Simulation summary

Crystal & Space group & System & Functional & Remark & Result & lab value \\
\hline
trigonal VReS3Te & P3m1, #156 & - & rVV10 & - & density of states N(E) averaged over approximately E$_F$ ± 0.2 eV 0.683 states/eV per atom; spin polarization near the Fermi level -33.08 %; Voigt–Reuss–Hill shear modulus 16.54 GPa; isotropic Young's modulus in the Voigt–Reuss–Hill (VRH) scheme 44.69 GPa; C11 119.4 GPa; C12 87.61 GPa & - \\
cubic perovskite potassium metatantalate & - & initial space group: Pm-3m & HSE06 & - & computed smallest valence-to-conduction band gap at the same k-point 3.653 eV & smallest direct gap = 4.15 eV (295 K, spectroscopic ellipsometry) \\
Sr5OSe4 & I4/mmm & at 1 GPa & PBEsol & - & mean atomic volume 27.0 Å^3/atom & - \\
Mg$_4$NbO$_5$ & I4/m & - & HSE06 & without LO-TO splitting & highest phonon wavenumber at q = 0 (without LO–TO splitting) 545 cm-1 & - \\